Calculated properties

crystal & symmetry & case & functional & remark & volume per atom [Å3/atom] & lab value \\
\hline
WCo3Si5 & I-4m2 & - & PET-MAD-S 1.6 (machine-learned potential) & - & 13 & - \\
Pt7Ag & Fm-3m & - & MACE-MPA-0 (machine-learned potential) & - & 16 & - \\
ScAgCr2O8 & I-4m2 & at 12 GPa & HSE06 hybrid DFT & - & 11 & - \\
TaPd & P4/nmm & +2% axial strain in the [100] direction & MS-PBEl & - & 16 & - \\
Ca4CdSn2 & R-3m & at 8 GPa & PET-MAD-S 1.6 (machine-learned potential) & - & 26 & - \\
Ta3Cr2 & I4/mmm & biaxial ε∥ = +1.2%, (001) plane & PET-OMat-S (machine-learned potential) & - & 16 & - \\
Cs2FeBrF6 & I4/mmm & +2.4% axial strain in the [110] direction & MACE-MPA-0 (machine-learned potential) & - & 21 & - \\
MgIn2Se4 & R-3m & - & r²SCAN+D3(BJ) & - & 27 & - \\
Ga3NP2 & P3m1 & - & r2SCAN meta-GGA & - & 17 & - \\
Nb3MoC2N2 & P3m1 & - & PET-OMat-S (machine-learned potential) & - & 11 & - \\
Cd6ZnS2Se5 & R3m & biaxial ε∥ = -1.2%, (0001) plane & r2SCAN meta-GGA & - & 27 & - \\
Al7PN2Sb4 & R3m & - & PET-OMAD-S (machine-learned potential) & - & 22 & - \\
ZrSi2 & Cmcm & - & OFR2 & - & 17 & volume = 16.71 Å³/atom (diffraction) \\
Y2AuZn3 & P4mm & - & HSE06 hybrid DFT & - & 20 & - \\
CdZn3S3Se & P3m1 & - & PET-OMAD-S (machine-learned potential) & - & 21 & - \\
VTi2Si3C6 & P3m1 & at 4 GPa & PET-OMat-S (machine-learned potential) & - & 11 & - \\
Ba2Pt2Au2BiAsP2 & P4mm & - & DFT (PBEsol) & - & 22 & - \\
TbInS2 & R-3m & - & MACE-MPA-0 (machine-learned potential) & - & 27 & - \\
Sc2FeIn & P4/mmm & - & DFT (PBEsol) & - & 18 & - \\
Sr2AuP & R3m & - & WC & - & 30 & - \\
Hf3Pd2In3 & P-62m & - & r²SCAN+SOC & - & 20 & - \\
Co2Ag2Ir3 & Cm & - & DFT (PBEsol) & - & 14 & - \\
LaRe2B2 & I4/mmm & - & r2SCAN meta-GGA & - & 17 & - \\
PdAuAg2Sn6 & P2 & - & PET-OMat-S (machine-learned potential) & doubtful: it relaxed to a cell whose proportions differ from the given one's by over 8% & 24 & - \\